Calculated properties

## rhombohedral FeYGe2 [R-3m, rhombohedral], V_Y^{×} center, 32-atom simulation cell
PBEsol+DMFT results
remark: not the ground state
largest lasting moment of a d shell in the paramagnet: 1.491 μB
largest instantaneous moment of a d shell: 2.173 μB

## CrRh2 [Cmcm], (010) surface, 13.7 Å film
HSE12s results
remark: doubtful: the cells may be in different spin or electronic states, so their differences needn't come from the stated change
density of states within about 0.2 eV of the Fermi level: 0.876 states/eV per atom

## triclinic Cu9Ni3Y [P-1, triclinic], Co_Ni center (next to 8 Cu and 2 Ni), substitution level 1/6
BEEF-vdW results
density of states within about 0.4 eV of the Fermi level: 0.552 states/eV per atom
spin polarisation near the Fermi level: -14.79 %
net spin moment of the cell: 1.413 μB
largest spin moment on one atom: 1.242 μB

## AgNb3O8 [Cm], S substituting for O (site 7 of 8), 12.5% S
GAM results
theoretical widest gap near the Fermi level: 1.883 eV
theoretical gap between filled and empty levels: 1.883 eV

## rhombohedral ordered Zn0.5Cd0.5Te [R3m, rhombohedral], Ag_Zn center, substitution level 1/7
r2SCAN results
remark: doubtful
substitution energy: 1.32 eV

## W3MoS2Se6 [P-6m2], neutral Se vacancy (site 2 of 3), 36-atom cell
TPSSh results
theoretical widest gap near the Fermi level: 0.786 eV
theoretical gap between filled and empty levels: 0.786 eV

## tetragonal BaGe3 [I4/mmm, tetragonal]
PBEsol results
lattice constant a: 7.684 Å
lattice constant c: 12.73 Å
experiment: a = 7.824, c = 12.784 Å (X-ray powder diffraction)

## Au2Ag [Pnma], neutral Au vacancy (site 2 of 2), 24-atom cell
HSE06 results
density of states within about 0.4 eV of the Fermi level: 0.223 states/eV per atom

## triclinic ordered MoS0.25Se0.75Te [P1, triclinic], Se_Te^{×} center (site 1 of 4), 24-atom simulation cell
HSE06 results
theoretical widest gap near the Fermi level: 0.886 eV
theoretical gap between filled and empty levels: 0.886 eV

## AlGaSe3, V_Ga^{×} center in a sheet, 30-atom simulation cell
r2SCAN results
theoretical widest gap near the Fermi level: 0.938 eV
theoretical gap between filled and empty levels: 0.326 eV

## MnPt14Pd [P4/mmm]
r2SCAN results
density of states within about 0.4 eV of the Fermi level: 1.252 states/eV per atom
spin polarisation near the Fermi level: 2.46 %
largest spin moment on one atom: 4.169 μB

## rhombohedral Ni3PdCo3 [R3, rhombohedral], Ag_Pd center, substitution level 1/4
r2SCAN results
lattice constant a: 6.669 Å
lattice constant c: 6.197 Å
mean distance from the doped site to its 12 nearest neighbours: 2.580 Å
change in volume per atom: 0.583 %

## tetragonal CoFeMn6 [P4/mmm, tetragonal], Ni_Fe center, substitution level 1/4
PBEsol results
remark: doubtful
lattice constant a: 4.926 Å
lattice constant c: 3.452 Å
mean distance from the doped site to its 12 nearest neighbours: 2.465 Å
change in volume per atom: 0.104 %

## Co2AgAl3 [P4/mmm], (110) surface, 4.0 Å film
HSE06 results
remark: doubtful: it includes the strain energy of another functional's geometry
surface energy: 1.34 J/m2

## monoclinic MnCa2Br6 [C2/m, monoclinic]
r2SCAN+rVV10 results
mean spacing of the layers: 6.294 Å

## tetragonal Al5Cu3NiCo(110) slab [P4mm, tetragonal], 8.2 Å thick layer
r2SCAN results
remark: doubtful
work function: 4.74 eV

## In3Ga2P2Sb3 [C2], Pb substituting for In (site 1 of 2), 1 in 9
r2SCAN results
lattice constant a: 13.71 Å
lattice constant b: 6.170 Å
lattice constant c: 9.654 Å
mean distance from the doped site to its 4 nearest neighbours: 2.857 Å
change in volume per atom: 1.566 %

## Sc2Hf2Co3 [R-3m]
WC results
theoretical band gap: 0.00 eV

## Zr6AlAs2, (10-10) film, about 13 Å thick (on the ordered crystal's own axes), with Ti for the outermost Zr
PBEsol results
mean distance to the nearest neighbour: 2.741 Å
height between the outermost atoms: 10.58 Å
distance from a replaced site to the nearest atom of the rest of the film: 2.694 Å

## MgCd2Te3 [P3m1], neutral Mg vacancy (site 1 of 2), 36-atom cell, from the pure elements
PBEsol results
formation energy: 3.65 eV

## 4H-silver(I) iodide, sheet, layer count 3
rVV10 results
electron affinity: 4.41 eV

## Hf4ZrC4 [I4/m], N substituting for C, 1 in 16
PBEsol results
density of states within about 0.4 eV of the Fermi level: 0.290 states/eV per atom

## Pd3Al [P4/mbm], neutral Al vacancy, 32-atom cell, Pd-rich
r2SCAN results
formation energy: 1.14 eV

## monoclinic Zn4AgNi [C2/m, monoclinic]
r2SCAN results
volume: 13.7 Å³/atom

## SnInAu2, (100) film, ~8 Å thick ({11-20} of the parent hexagonal lattice), outermost In replaced by Ag
BEEF-vdW results
work function: 4.59 eV

## geikielite (magnesium metatitanate), W_Ti center, substitution level 1/8
r2SCAN results
remark: doubtful: differences from other cells or methods may come from unequal k-meshes, smearings or other settings
largest spin moment on one atom: 0.748 μB

## tetragonal Rb2Cs2OBr2 [I4/mmm, tetragonal], S_O center, substitution level 1/5
LDA results
remark: doubtful: it includes the strain energy of another functional's geometry
substitution energy: 1.35 eV

## orthorhombic BiLa3O7 [Cmcm, orthorhombic], Ba_La center (7-fold site), substitution level 1/12
HSE06 results
lattice constant a: 7.820 Å
lattice constant b: 11.29 Å
lattice constant c: 7.996 Å
mean distance from the doped site to its 7 nearest neighbours: 2.637 Å
change in volume per atom: 1.338 %

## LaZnIn [P63mc], Ag substituting for In, 1 in 8
r2SCAN results
density of states within about 0.4 eV of the Fermi level: 0.451 states/eV per atom

## trigonal TiHf2Se6 [P-31m, trigonal], sheet, layer count 2
HSE06+D3 results
cleavage energy: 0.27 J/m2

## rhombohedral Mo3V4 [R-3m, rhombohedral], Mn_V center (site 1 of 2), substitution level 1/16
r2SCAN results
substitution energy: 0.20 eV

## orthorhombic RhV(100) slab [Cmmm, orthorhombic], 17.3 Å thick layer
HISS results
density of states within about 0.2 eV of the Fermi level: 0.389 states/eV per atom